{"formula": "LaLuCu2W4O16", "sg": "P1", "xc": "HSE06", "volume [Å³/atom]": 13.0}
{"formula": "layered lithium cobalt dioxide", "sg": "#166", "experiment": "volume 8.04 Å³/atom (298 K, diffraction)", "xc": "r2SCAN", "volume [Å³/atom]": 7.9}
{"formula": "Ca4CoO6", "sg": "#167", "xc": "r2SCAN+rVV10", "volume [Å³/atom]": 11.9}
{"formula": "N5Zr8", "sg": "#115", "xc": "r2SCAN", "volume [Å³/atom]": 15.0}
{"formula": "sulvanite Cu3NbTe4", "sg": "#215", "xc": "HSEsol", "volume [Å³/atom]": 25.9}
{"formula": "Bi3RuO7", "sg": "C2221", "xc": "r2SCAN", "volume [Å³/atom]": 14.2}
{"formula": "BiTeZr3", "sg": "#129", "xc": "r2SCAN+rVV10", "volume [Å³/atom]": 25.5}
{"formula": "iron trigallide (FeGa3)", "sg": "#136", "experiment": "volume 16.12 Å³/atom (diffraction)", "xc": "r2SCAN+rVV10", "volume [Å³/atom]": 15.4}
{"formula": "monoclinic gallium sesquiselenide", "experiment": "volume 24.56 Å³/atom (diffraction)", "xc": "r2SCAN+rVV10", "volume [Å³/atom]": 24.6}
{"formula": "ThRu2B2", "sg": "Fddd", "xc": "r2SCAN", "volume [Å³/atom]": 14.9}
{"formula": "CdIn2P4Sn", "sg": "#121", "xc": "HSE06+D3", "volume [Å³/atom]": 24.6}
{"formula": "NaZr63", "sg": "#229", "xc": "MS2", "volume [Å³/atom]": 22.7}
{"formula": "AgBi8Ga15P8", "sg": "#5", "xc": "r2SCAN+rVV10", "volume [Å³/atom]": 25.1}
{"formula": "Sr3WN3", "sg": "P63/m", "xc": "r2SCAN", "volume [Å³/atom]": 20.8}
{"formula": "Ag2Bi2Ca", "sg": "#129", "xc": "r2SCAN", "volume [Å³/atom]": 27.6}
{"formula": "O10Pr3Re2", "sg": "#12", "xc": "r2SCAN+rVV10", "volume [Å³/atom]": 12.9}
{"formula": "Si2Zr3", "sg": "#127", "xc": "r2SCAN", "volume [Å³/atom]": 18.7}
{"formula": "monoclinic disilver carbonate", "experiment": "volume 12.57 Å³/atom (diffraction)", "xc": "r2SCAN", "volume [Å³/atom]": 12.5}
{"formula": "CdHg3Te4", "sg": "#215", "xc": "HSE06+D3", "volume [Å³/atom]": 33.4}
{"formula": "AsNaZn", "sg": "#129", "xc": "r2SCANh", "volume [Å³/atom]": 20.1}
{"formula": "SrLa4Sn15C", "sg": "P4/mmm", "case": "no spin", "xc": "r2SCAN", "volume [Å³/atom]": 26.8}
{"formula": "LaMg6Sn2", "sg": "#164", "xc": "r2SCAN", "volume [Å³/atom]": 24.5}
{"formula": "As2PbSn2", "sg": "#166", "xc": "r2SCAN+rVV10", "volume [Å³/atom]": 26.3}
{"formula": "BiGa2S4", "sg": "#126", "xc": "r2SCAN+rVV10", "volume [Å³/atom]": 24.0}
{"formula": "GeInSe3", "sg": "#148", "xc": "HSE06+D3", "volume [Å³/atom]": 24.1}
{"formula": "Li7NbO6", "sg": "#146", "xc": "HSE06", "volume [Å³/atom]": 9.1}
{"formula": "Li2PdO2", "sg": "Immm", "experiment": "volume 10.41 Å³/atom (diffraction)", "xc": "r2SCAN", "volume [Å³/atom]": 10.3}
{"formula": "Ruddlesden–Popper Ca3Mn2O7", "sg": "#36", "experiment": "volume 11.10 Å³/atom (298 K, diffraction)", "xc": "r2SCAN+U", "volume [Å³/atom]": 11.1}
{"formula": "MoO7P2", "sg": "#5", "experiment": "MoO7P2 (Pa-3): volume 12.53 Å³/atom (diffraction)", "xc": "r2SCAN+U", "volume [Å³/atom]": 12.1}
{"formula": "orthorhombic perovskite calcium zirconium trioxide", "experiment": "volume 12.87 Å³/atom (diffraction)", "xc": "r2SCAN0", "volume [Å³/atom]": 12.7}
{"formula": "MgNb8O48Pb16Ti4Zn3", "sg": "#8", "xc": "r2SCAN", "volume [Å³/atom]": 13.5}
{"formula": "Au2Mg7Pt2", "sg": "#44", "xc": "r2SCAN", "volume [Å³/atom]": 18.2}